Relaxed structures from a DFT study of SiGe (F-43m) with Mn on 3.12% of the Ge sites (7.3×10²⁰ cm⁻³); ordered alloy, periodic array of neutral dopants, at the undoped r2SCAN lattice

They can include metastable forms, forms that only their symmetry keeps from distorting, and reference structures, such as a clean host or a free molecule. Many lattices were held, and may come from another functional.

A doped cell (31 Ge, 1 Mn and 32 Si atoms, net moment 3 μB), relaxed in r2SCAN on the undoped crystal's lattice:
64
Lattice="11.0936 0 0 0 11.0936 0 0 0 11.0936" pbc="T T T"
Ge 5.549 0.002 0.002
Ge 2.775 2.775 0.004
Ge 8.321 2.776 0.001
Ge 0.001 5.549 0.002
Ge 5.55 5.548 0.002
Ge 2.779 8.318 0
Ge 8.322 8.323 0.004
Si 1.39 1.393 1.393
Si 6.937 1.388 1.388
Si 4.165 4.165 1.391
Si 9.709 4.16 1.388
Si 1.387 6.938 1.387
Si 6.932 6.933 1.391
Si 4.16 9.71 1.388
Si 9.705 9.708 1.393
Ge 2.775 0.004 2.776
Ge 8.321 0 2.776
Ge 0.003 2.776 2.776
Ge 5.548 2.774 2.774
Ge 2.773 5.549 2.774
Ge 8.323 5.549 2.774
Ge 0 8.322 2.776
Ge 5.548 8.324 2.774
Si 4.165 1.391 4.166
Si 9.709 1.388 4.161
Si 1.39 4.165 4.165
Si 6.936 4.162 4.162
Si 4.162 6.936 4.161
Si 9.707 6.932 4.166
Si 1.387 9.71 4.16
Si 6.933 9.707 4.165
Ge 0.001 0.002 5.549
Ge 5.55 0.002 5.548
Ge 2.773 2.774 5.549
Ge 8.323 2.774 5.549
Ge 0.002 5.548 5.548
Ge 5.549 5.549 5.549
Ge 2.774 8.323 5.548
Ge 8.324 8.324 5.549
Si 1.387 1.387 6.938
Si 6.933 1.39 6.933
Si 4.162 4.161 6.936
Si 9.707 4.165 6.933
Si 1.391 6.93 6.931
Si 6.936 6.936 6.936
Si 4.168 9.707 6.93
Si 9.71 9.71 6.938
Ge 2.779 0 8.318
Ge 8.322 0.004 8.323
Ge 0 2.775 8.323
Ge 5.549 2.774 8.324
Ge 2.774 5.548 8.324
Ge 8.323 5.549 8.324
Ge 0.004 8.319 8.319
Ge 5.549 8.323 8.324
Si 4.16 1.387 9.71
Si 9.706 1.392 9.709
Si 1.387 4.16 9.71
Si 6.933 4.165 9.708
Si 4.167 6.93 9.707
Si 9.711 6.938 9.711
Si 1.403 9.696 9.696
Si 6.938 9.71 9.711
Mn 0.014 11.084 11.085
